Simulation summary

1. GdMg3 [Pm-3m]: DFT-PBE highest magnetic moment on any atom 7.46 μB, spontaneous magnetization 0.00 T, absolute DOS spin polarization at EF 0.0 %, min(E_non-FM) − EFM -104 meV per magnetic atom
2. EuYAl2O6 [Pmc21]: DFT-r2SCAN highest magnetic moment on any atom 5.97 μB, spontaneous magnetization 0.68 T, min(E_non-FM) − EFM 0.0 meV per magnetic atom
3. Mg3V2O5 [P21/m]: DFT-r2SCAN highest magnetic moment on any atom 2.12 μB, min(E_non-FM) − EFM -300 meV per magnetic atom
4. LaMnOTe [P21/m]: r²SCAN+rVV10 (remark: the magnetic order is undecided) highest magnetic moment on any atom 3.72 μB, spontaneous magnetization 0.00 T, absolute DOS spin polarization at EF 0.0 %, min(E_non-FM) − EFM -0.7 meV per magnetic atom
5. Cs2NaPbF6 [Fm-3m]: DFT-r2SCAN highest magnetic moment on any atom 0.17 μB, spontaneous magnetization 0.00 T, min(E_non-FM) − EFM -2 meV per magnetic atom
6. LaAc3Fe4O12 [Pm]: r²SCAN+U highest magnetic moment on any atom 3.92 μB, spontaneous magnetization 0.00 T, min(E_non-FM) − EFM -260.7 meV per magnetic atom
7. RbNi3O4 [P4/mmm]: r²SCAN+rVV10 (remark: the magnetic order is undecided) highest magnetic moment on any atom 0.98 μB, spontaneous magnetization 0.29 T, min(E_non-FM) − EFM 0.0 meV per magnetic atom
8. VBrCl [P3m1]: r²SCAN+rVV10 highest magnetic moment on any atom 2.45 μB, spontaneous magnetization 0.00 T, min(E_non-FM) − EFM -43 meV per magnetic atom
9. cobalt monoxide [P63/mmc]: r²SCAN+U+rVV10 highest magnetic moment on any atom 2.56 μB, spontaneous magnetization 0.00 T, min(E_non-FM) − EFM -92 meV per magnetic atom [experiment: CoO (NaCl type): ordered moment = 3.8 μB (for Co, low temperature, type 2 structure, moment 11.5 deg from [001], neutron diffraction)]
10. MgMn2Co4Zn [P4/mmm]: DFT-r2SCAN highest magnetic moment on any atom 3.18 μB, spontaneous magnetization 1.37 T, absolute DOS spin polarization at EF 41 %, min(E_non-FM) − EFM 52 meV per magnetic atom
11. high-pressure lithium cobalt phosphate: r²SCAN+U highest magnetic moment on any atom 2.62 μB, spontaneous magnetization 0.00 T, min(E_non-FM) − EFM -5 meV per magnetic atom [experiment: LiCoPO4 (olivine, Pnma): ordered moment = 3.35 μB (for Co); LiCoPO4 (olivine, orthorhombic, Pnma): saturation moment per atom = 0.5143 μB (along b, pulsed-field magnetization)]
12. Ni6AlSi [P4/mmm]: DFT-r2SCAN highest magnetic moment on any atom 0.26 μB, spontaneous magnetization 0.17 T, absolute DOS spin polarization at EF 72 %, min(E_non-FM) − EFM 12 meV per magnetic atom